Calculated properties

* Mo₂WSi₆ (C222, no. 21), (010) in-plane biaxial strain of +1%: GGA-PBE calculated energy gap 0.0 eV
* Y₂SiWO₈ (I4̄, no. 82), under uniaxial strain of +1.5% in the [001] direction: GGA-PBE calculated energy gap 2.9 eV
* GeSi2N4 (I-42d): RPBE calculated energy gap 2.9 eV
* ordered Sn₀.₅Si₀.₅O₂ (Cmmm, no. 65), under uniaxial strain of +1% in the [100] direction, other dimensions fixed: GW (G₀W₀@LDA) calculated energy gap 3.7 eV
* MoW₂S₃Se₃ (Cm, no. 8), (001) in-plane biaxial strain of +0.75%: HSE06@PBE calculated energy gap 1.3 eV
* Cs2SeBr6 (Fm-3m): HSE06@PBE calculated energy gap 2.6 eV
* Al₂RuWTi (I4mm, no. 107), under uniaxial strain of +1% in the [100] direction: r²SCAN calculated energy gap 0.0 eV
* Be₂HgCdS₄ (P3m1, no. 156): optB88-vdW calculated energy gap 0.7 eV
* WC-type NbN (P6̄m2, no. 187), under uniaxial strain of +3% in the [11̄00] direction, other dimensions fixed: PBE+SOC calculated energy gap 0.0 eV [experiment: unstrained NbN (Fm-3m): band gap = 0 eV (a metal, no gap)]
* Al₂GaScN₄ (P3m1, no. 156), (0001) in-plane biaxial strain of +0.75%: GW (G₀W₀@PBEsol) calculated energy gap 4.4 eV
* SnTaS₄ (P2/m, no. 10), constrained to the TaPtS₄ lattice: rev-vdW-DF2 calculated energy gap 0.0 eV
* In₂Ni₃PBr (R3m, no. 160), (0001) in-plane biaxial strain of -1%: r²SCAN calculated energy gap 0.0 eV